Calculated properties

With DFT-HSE06, we obtain for Ba2Ta2O7 in #63 a theoretical E_gap of 4.50 eV. With DFT-HSE06, we obtain for RhAsSe in #198 a theoretical E_gap of 1.53 eV. With DD-r²SCANH with spin-orbit coupling, we obtain for Cd3Zn7Al4Se15 in Cm a theoretical E_gap of 2.99 eV. With DFT-r2SCAN, we obtain for NiZn20Si19P40 in #1 a theoretical E_gap of 0.00 eV. Calculations on Al4Nb3O14 in P3 with DFT-HSE06 yield a theoretical E_gap of 1.30 eV. With DFT-HSE06, we obtain for CuAlSi2P4 in #111 a theoretical E_gap of 1.22 eV. Calculations on alpha-ZnMoO4 with DD-RSH-CAM with spin-orbit coupling yield a theoretical E_gap of 7.06 eV. Measurements on it find an optical gap of 3.96 eV (roughly, as the cut-off of a 2 mm thickness, at an unstated temperature, by optical transmission, on a single crystal). Calculations on CaScHf2N4 in #194 with DFT-r2SCAN yield a theoretical E_gap of 0.00 eV. With DFT-HSE06, we obtain for LaAc3O6 in #164 a theoretical E_gap of 5.09 eV. Calculations on Sr3Fe2TiO9 in #123 with r²SCAN+U yield a theoretical E_gap of 0.00 eV. Calculations on Mg6Ge9N16 in #1 with r²SCANh yield a theoretical E_gap of 2.95 eV. Calculations on Ba6SrAgSn8O24 in #38 with r²SCANh yield a theoretical E_gap of 1.62 eV.